First-principles data

formula & symmetry & experiment & theory & remark & E_f [eV atom⁻¹] \\
\hline
MoAgZn2 & P4/mmm & - & PBEsol & - & 0.0 \\
CsLuTeSe & R3m & - & PET-MAD-S 1.6 (machine-learned potential) & - & -1.8 \\
V2CuPd5 & I4/mmm & - & SevenNet-0 (machine-learned potential) & - & -0.2 \\
YScCu2O4 & P-3m1 & - & PBEsol & - & -2.4 \\
Mg2CdI6 & C2/m & - & PET-OMat-S+D3(BJ) (machine-learned potential) & - & -1.2 \\
Ti3ZnAl3Si2 & P-62m & - & PBEsol & - & -0.5 \\
Mn2Fe3 & Fmmm & - & r2SCAN & - & 0.2 \\
NbSi & Pm-3m & - & OFR2 & doubtful: it includes the strain energy of another functional's geometry & -0.2 \\
Cs2MgPbSe4 & I-42m & - & SevenNet-l3i5 (machine-learned potential) & - & -0.9 \\
AlScZr2 & P4mm & - & HSE06 & doubtful: it includes the strain energy of another functional's geometry & -0.2 \\
GeAlSbSe & P3m1 & - & HSE06+D3(BJ) & - & -0.3 \\
HfN & P-62m & HfN (Fm-3m): formation enthalpy = -374 kJ/mol, or -1.938 eV/atom (298 K) & RPA@PBEsol & doubtful: it includes the strain energy of another functional's geometry & -1.5 \\
Sn3S2I2 & C2/m & - & r2SCAN & doubtful: it includes the strain energy of another functional's geometry & -0.5 \\
B3GaSb4 & P3m1 & - & HSE06 & doubtful: it includes the strain energy of another functional's geometry & 0.3 \\
Y2Ag2ZnHgGa4 & C222 & - & HSE06 & - & -0.4 \\
SiGe3 & R3m & - & PBEsol & - & 0.0 \\
RbLiCdS2 & I-4m2 & - & r2SCAN & - & -1.2 \\
InBNP & R3m & - & HSE06 & - & -0.2 \\
SrLaAgSSe2 & Cmcm & - & PBEsol & - & -1.6 \\
CaTiB4 & P6/mmm & - & r2SCAN+rVV10 & - & -0.7 \\
AuRhS2 & R-3m & - & r2SCAN-L & - & -0.5 \\
AgHgSbO4 & I-4 & - & r2SCAN & - & -0.7 \\
Ca3Cd2Al & P4/mmm & - & optB88-vdW & doubtful: it includes the strain energy of another functional's geometry & -0.4 \\
Hf2Nb7 & C2/m & - & PET-OMat-S (machine-learned potential) & - & 0.0 \\